Computed values

Formula & Symmetry & experiment & Functional & Result \\
\hline
Fe15ZnAl4 & P4/mmm & - & DFT (r2SCAN) & site moments (Zn) -0.10 μB \\
orthorhombic thallium plutonium bromide (Tl2Pu2Br7) & Cmmm, #65 & - & r²SCAN+U & site moments (Pu) 5.25 μB \\
orthorhombic Ni2PaTeO8 & Cmmm, #65 & - & r²SCAN+U & site moments (Ni) 1.57 μB; site moments (Pa) -0.04 μB \\
trigonal BaMo(PO4)2 & P-3, #147 & BaMo(PO4)2 (monoclinic yavapaiite-type, C2/m): ordered moment 1.42 μB (for Mo, 1.5 K, neutron powder diffraction) & r²SCAN+U & site moments (Mo) 1.17 μB \\
trigonal potassium sodium niobium bromide (KNaNbBr6) & P-31c, #163 & - & r²SCAN+rVV10 & site moments (Nb) 0.70 μB \\
Co2Te5 & C2/c & - & DFT (r2SCAN) & site moments (Co) 0.73 μB \\
monoclinic potassium neptunium titanium sulfide (K3Np2TiS6) & C2/m, #12 & - & DFT (r2SCAN) & site moments (Np) 3.61 μB; site moments (Ti) 0.93 μB \\
tetragonal Fe-Rh-Pt compound Fe2Rh5Pt & I4/mmm, #139 & - & DFT (r2SCAN) & site moments (Fe) 3.40 μB; site moments (Pt) 0.18 μB \\
tetragonal potassium uranium molybdenum oxide (K4U3MoO12) & I4/mmm, #139 & - & r²SCAN+U & site moments (Mo) 1.78 μB \\
MnCo2AuN & P4/mmm & - & DFT (r2SCAN) & site moments (Mn) 3.20 μB; site moments (Co) 1.61 μB; site moments (Au) 0.10 μB \\
tetragonal V-Ni compound VNi8 & I4/mmm, #139 & - & DFT (r2SCAN) & site moments (V) -0.42 μB \\
triclinic Eu2(C2O4)(HPO3)2·4H2O & P-1, #2 & - & DFT (r2SCAN) & site moments (Eu) 5.95 μB \\
monoclinic potassium sodium chromium bromide (K3Na3CrBr8) & C2/m, #12 & - & r²SCAN+U+rVV10 & site moments (Cr) 3.62 μB \\
LaPuBr5 & P21/m & - & r²SCAN+rVV10 & site moments (La) 0.12 μB; site moments (Pu) 5.27 μB \\
Mn3NpO6F2 & C2/m & - & r²SCAN+U & site moments (Np) 1.35 μB; site moments (F) 0.10 μB \\
Y4RhSb & C2/c & - & DFT (r2SCAN) & site moments (Rh) -0.11 μB \\